Calculated properties

DFT (PBE) predicts that Pd substituting for Pt in PtAsCu6 in Fm-3m (1 in 4) has a length of lattice vector a of 7.485 Å, a mean distance between the dopant and its 12 nearest neighbours of 2.649 Å and a relative change in mean atomic volume of -0.083 %.
rev-vdW-DF2 gives an ultrathin sheet of AgP$_2$VSe$_6$ in C2, #5 (1-layer-thick film) a magnetic moment of 0.2 Bohr magnetons per atom.
DFT-LDA predicts that a sheet of BiSbSeTe2 in Pm (1 layer) (remark: doubtful) has an ionisation energy of 5.3 eV.
WC predicts that CsRbO2 in Pmmn (remark: doubtful: it includes the strain energy of another functional's geometry) has a formation energy from the elements of -1.1 eV/atom.
DFT-LDA gives the (001) surface of PdAu2 in Cmcm (6.2 Å film) (remark: doubtful) a density of states within about 0.2 eV of the Fermi energy of 0.435 states/eV per atom.
DFT (PBEsol) gives N$_{O}$ (site 2 of 2) in strontium titanium oxide in P4/mmm, #123 (biaxial ε$_∥$ = +1% on (001), 5.56% N) a total spin moment m$_s$ of the cell of 1 μB and a highest spin magnetic moment among all atomic sites of 0.471 μB.
DFT-LDA gives Bi substituting for Sn in TiSn2Se6 in P-3m1 (1 in 8) (remark: doubtful: it includes the strain energy of another functional's geometry) a substitution energy E$_{sub}$ of 1.0 eV.
DFT (r2SCAN) gives Cl substituting for O in Y2CO in R-3m (1 in 7) (remark: doubtful) a substitution energy E$_{sub}$ of 3.2 eV.
DFT (PBE) gives neutral V$_{Ga}$ (site 3 of 3) in ordered In$_{0.5}$Ga$_{0.5}$N in P3m1, #156 (36-atom simulation cell) a total spin moment m$_s$ of the cell of 2.996 μB and a highest spin magnetic moment among all atomic sites of 0.465 μB.
WC predicts that argutite (germanium oxide) has a calculated minimum vertical band gap of 1.069 eV. As measured, it has a band gap of 4.6 eV (rutile).
DFT (PBEsol) predicts that neutral V$_{Se}$ (site 3 of 7) in ordered WSe$_{1.75}$Te$_{0.25}$ in Cm, #8 (24 atoms per supercell, pure elements as reference) (remark: doubtful: it includes the strain energy of another functional's geometry) has a ΔE$_f$ of 3.2 eV.
DFT-LDA gives neutral V$_{S}$ in CdZn$_2$STe$_2$ in Cm, #8 (36 atoms per supercell, pure elements as reference) (remark: doubtful: it includes the strain energy of another functional's geometry) a ΔE$_f$ of 3.6 eV.
SCAN predicts that CuPdSn8 in C222 (remark: doubtful: it includes the strain energy of another functional's geometry) has an energy relative to the composition-weighted average of CuSn$_4$ and PdSn$_4$ in their Ccce forms of 0.221 meV per atom.
DFT (r2SCAN) gives cubic zirconium mononitride a density of states within about 0.4 eV of the Fermi energy of 0.319 states/eV per atom.
DFT (PBEsol) predicts that Zr substituting for Nb (6-fold site) in Nb4InC3 in P63/mmc (12.5% Zr) has a density of states within about 0.4 eV of the Fermi energy of 0.263 states/eV per atom.
rev-vdW-DF2 gives Ga substituting for W in TaWTe4 in P-6m2 (1 in 4) a length of lattice vector a of 3.702 Å, a unit-cell edge length c of 13.33 Å, a mean distance between the dopant and its 6 nearest neighbours of 2.819 Å and a relative change in mean atomic volume of -0.380 %.
HSE06@PBE predicts that a sheet of BN has a calculated maximum gap around the Fermi energy of 5.716 eV and a calculated occupied-unoccupied gap of 5.716 eV.
DFT (PBE) gives the (001) surface of stishovite (SiO2) in P42/mnm (8.0 Å film) a calculated bandgap energy of 2.6 eV. Experimentally, bulk SiO2 (P42/mnm) has an optical gap of 8.75 eV (single crystal, 290 K, optical absorption threshold).
PBE+D3(BJ) gives an ultrathin sheet of ZnSiCS in R3m, #160 (1-layer-thick film) a cleavage energy E$_{cl}$ of 0.5 J/m2.
DFT (PBE) predicts that the (11$\bar{2}$0) face of CrMoCN in P3m1, #156 (7.0 Å thick) (remark: doubtful) has a WF of 4.2 eV.
PBE+D3(BJ) gives GaSBr in Pmmn, #59 a cell volume per atom of 23 A^3/atom.
MACE-MPA-0 (machine-learned potential) predicts that Hf3Zr3N4O6 in Cm has a formation energy from the elements of -2.8 eV/atom.
DFT-LDA predicts that orthorhombic TiNiSi has a density of states within about 0.4 eV of the Fermi energy of 0.538 states/eV per atom.
WC predicts that MoAl5 in P6322 has a density of states within about 0.4 eV of the Fermi energy of 0.202 states/eV per atom.